DFT results

| crystal | symmetry | case | experimental value | theory | remark | result |
|---|---|---|---|---|---|---|
| K2BaSnI6 | R3 | at 2 GPa | - | hybrid DFT (HSE06) | - | unit-cell parameter a 8.600 Å; c-axis lattice parameter 20.55 Å; crystallographic density Dx 4.147 g/cm3; mean nearest-neighbour (NN) spacing 3.190 Å; minimum first-shell distance around I 3.118 Å; maximum first-shell bond length around iodine 3.508 Å |
| V2O | P-3m1 | - | - | LDA+U | - | average DOS within approximately ±0.2 eV of the Fermi level 0.601 states/eV per atom; avg. Fermi velocity vF 2.751 10⁵ m/s |
| Cu2CoCrO4 | P-3m1 | spins up-up-down | - | DFT (r2SCAN) | - | largest atomic spin magnetic moment 2.425 μB; total energy with respect to the solution started from parallel spins 0.004 meV per Cr atom |
| SnSe | I4/m | at 3 GPa | - | hybrid DFT (HSE06) | - | dilatation ΔV/V -14.35 % |
| Ru2BiO6 | P-31m | +3% biaxial strain in the (0001) plane | - | DFT (PBEsol) | - | calculated band gap Eg 0.00 eV |
| BaIrO2 | Cmcm | - | - | HSE12s | - | volume 17.0 Å³/atom |
| Ag3LaGa2O6 | C2/m | - | - | LAK | - | calculated Eg (direct) 1.617 eV |
| Nb3Ge2 | P4/mbm | - | - | DFT (r2SCAN) | - | ΔEf -0.50 eV atom⁻¹ |
| orthorhombic AgAlO2 | - | +1% (001) biaxial strain | - | DFT (PBEsol) | - | 50th-percentile optical transition energy 7.202 eV; ΔE vs. the undeformed cell 0.931 meV atom⁻¹; mean in-plane stress σ∥ (positive = tensile) 1.323 GPa |
| C6H5IN2 | P-1 | - | - | r2SCAN+D4 | - | lowest zone-center optical phonon frequency (negative if imaginary) 29.99 cm-1; average high-frequency dielectric constant 3.422; n∞ (orientational average) 1.850 |
| BaAgPS4 | I-4 | - | - | DFT (r2SCAN) | doubtful: it relaxed to a cell whose proportions differ from the given one's by over 8% | ΔEf -0.93 eV atom⁻¹ |
| CdSe | Fm-3m | +5.4% shear strain between [110] and [001] | - | hybrid DFT (HSE06) | - | ΔE vs. the undeformed cell 6.504 meV atom⁻¹; shearing stress 1.671 GPa |
| SnGe3Pb6 | I-4m2 | -1.5% (001) biaxial strain | - | DFT (r2SCAN) | - | average DOS within approximately ±0.2 eV of the Fermi level 0.178 states/eV per atom; ΔE vs. the undeformed cell 2.663 meV atom⁻¹; mean in-plane stress σ∥ (positive = tensile) -0.747 GPa |
| KTaO3 | R-3 | - | KTaO3 (cubic perovskite, Pm-3m): Debye temperature = 594 K (from elastic constants) | DFT (r2SCAN) | - | polycrystalline transverse sound velocity 2.520 km s⁻¹; elastic-constant Debye temperature TD 338.1 K |
| AuTaNbSb3 | I212121 | - | - | DFT (r2SCAN) | - | volume 20.9 Å³/atom |
| Cd2Zn2Se3Te | C2 | - | - | DFT (r2SCAN) | - | volume 27.0 Å³/atom |
| RuAl2 | Fm-3m | fixed PtAl2 cell | - | DFT-LDA | - | average DOS within approximately ±0.2 eV of the Fermi level 0.425 states/eV per atom; avg. Fermi velocity vF 7.443 10⁵ m/s; GH 40.82 GPa; VRH Young's modulus 108.8 GPa; elastic stiffness constant C11 164.3 GPa; elastic stiffness constant C12 79.79 GPa |
| CeLi2In | P4/mmm | [001], [100] shear strain component = +3% | - | MS0 | - | average DOS within approximately ±0.2 eV of the Fermi level 1.130 states/eV per atom; avg. Fermi velocity vF 2.596 10⁵ m/s; ΔE vs. the undeformed cell 2.117 meV atom⁻¹ |
| Mg2ZnCdO4 | C2/m | - | - | WC | - | electron effective mass 0.24 m0 |
| SeO3 | Cmcm | 4 GPa | - | DFT (r2SCAN) | - | calculated Eg (direct) 2.523 eV |
| cubic perovskite LaTiO3 | - | 8 GPa | LaTiO3 (Pm-3m) at ambient pressure: volume = 12.05 Å³/atom (diffraction) | DFT (r2SCAN) | - | volume 11.7 Å³/atom |
| RbLuS2 | P63/mmc | - | RbLuS2 (R-3m): band gap = 4.0 eV (doped, band edge in photoluminescence excitation) | DFT (r2SCAN) | - | calculated band gap Eg 2.73 eV |
| MgSc2GeO6 | R3 | - | - | DFT (PBEsol) | without LO-TO splitting | highest Γ-point phonon frequency 649 cm-1 |
| Sr2OsRhO6 | R-3 | - | - | hybrid DFT (HSE06) | - | net magnetic moment μ 0.30 μ_B/atom |